Simulation summary

| Formula | Space group | Case | Theory | Remark | Calculated energy band gap [eV] | measured |
|---|---|---|---|---|---|---|
| trigonal GaInN4Sc2 | P3m1 | uniaxial strain ∥ [0001]: +0.8% | r²SCAN | - | 1.72 | - |
| orthorhombic AlV3 | Cmmm | - | HSE | - | 0.00 | AlV3 (A15, Pm-3n): band gap 0 eV (a metal, no gap) |
| orthorhombic BGa3P4 | Pmm2 | - | HSE | - | 1.62 | - |
| Cd2Mg3S2Te3 | R3m | +1% biaxial strain in the (0001) plane | HISS | - | 1.87 | - |
| trigonal C4Mo2SiZr | P3m1 | (10-10) in-plane biaxial strain of -0.5% | HSE | - | 0.00 | - |
| KCu2VO4 | I-42m | - | HSE | - | 2.18 | - |
| scheelite-type O4ScV | - | (001) in-plane biaxial strain of +0.75% | DD-r2SCANH | - | 4.36 | unstrained O4ScV (I41/amd): optical gap 3.49 eV (77 K, lowest band of the luminescence excitation spectrum) |
| monoclinic In2N4ScY | Pm | - | M11 | - | 7.10 | - |
| cubic CuHfSn | F-43m | lattice fixed to that of HfIrSn | HISS+SOC | - | 0.00 | - |
| WMoS4 | Cm | - | r2SCAN+rVV10 | - | 1.04 | WMoS4 (alloy, P63/mmc): band gap 1.4 eV (photoluminescence at ambient conditions) |
| Mn3Pt2 | P4/mmm | +2% uniaxial strain along [100] | PBEsol+DMFT | not the ground state | 0.00 | - |
| 8H-SZn | P6_3mc | (11-20) in-plane biaxial strain of +0.8% | vdW-DF-C09 | - | 2.16 | unstrained SZn (8H, P63mc): band gap 3.83 eV |
| BaCaS2O8 | R-3 | - | GGA-PBEsol | - | 6.11 | - |
| zinc-blende CdS | F-43m | +4.5% shear strain between [110] and [001] | r2SCAN0 | - | 2.93 | unstrained CdS (sphalerite, F-43m): band gap 2.42 eV (298 K) |
| Ti2Pt3 | C2/m | - | HSE | - | 0.00 | - |
| LaHfCu2 | P4/mmm | on the lattice of LaHfRh2 | r2SCAN+SOC | - | 0.00 | - |